DFT results

As measured, HfSiO4 (I41/amd) has a volume of 10.73 Å³/atom (diffraction).
Task: estimate the GGA-PBEsol result for HfSiO4 (Imm2, #44).
Answer: cell volume per atom 23.9 Å3/atom

In experiments on CdIn2S4 (Fd-3m), the volume is 22.48 Å³/atom (diffraction).
Task: estimate the GGA-PBE result for cadmoindite (CdIn2S4).
Answer: cell volume per atom 23.9 Å3/atom

Task: estimate the PET-OMAD-S (machine-learned potential) result for HfSi5N8 (F-43m, #216).
Answer: cell volume per atom 9.2 Å3/atom

Q: What does MACE-MPA-0 (machine-learned potential) give for Ti4HgPbC2 (P-6m2, #187) (biaxially strained by -0.5% in the (11-20) plane)?
A: The cell volume per atom is 15.3 Å3/atom.

In experiments on Rb2MnTe2 (Ibam), the volume is 39.08 Å³/atom (diffraction).
Task: estimate the MACE-MPA-0 (machine-learned potential) result for Rb2MnTe2 (Ibam, #72).
Answer: cell volume per atom 41.0 Å3/atom

Q: What does GFN1-xTB (tight binding) give for SnSiGe2 (P63mc, #186)?
A: The cell volume per atom is 25.7 Å3/atom.

Task: estimate the GGA-PBE result for CaFe6Bi2 (P3m1, #156).
Answer: cell volume per atom 16.8 Å3/atom

Q: What does SevenNet-l3i5 (machine-learned potential) give for Ba3Hf3Al2P2 (P-4m2, #115) (remark: doubtful: it relaxed to a cell whose proportions differ from the given one's by over 8%)?
A: The cell volume per atom is 36.8 Å3/atom.

Q: What does r²SCAN give for Pb3SnTi2O9 (Cmmm, #65)?
A: The cell volume per atom is 12.7 Å3/atom.

Task: estimate the PET-OMat-S (machine-learned potential) result for Mn7FeNi8 (Fmmm, #69).
Answer: cell volume per atom 12.3 Å3/atom

Task: estimate the SevenNet-l3i5 (machine-learned potential) result for HfSnO4 (I41md, #109).
Answer: cell volume per atom 12.7 Å3/atom

Q: What does PET-MAD-S 1.6 (machine-learned potential) give for In8SeS4Te3 (Cmm2, #35) (uniaxially strained by +1.5% along [001])?
A: The cell volume per atom is 29.2 Å3/atom.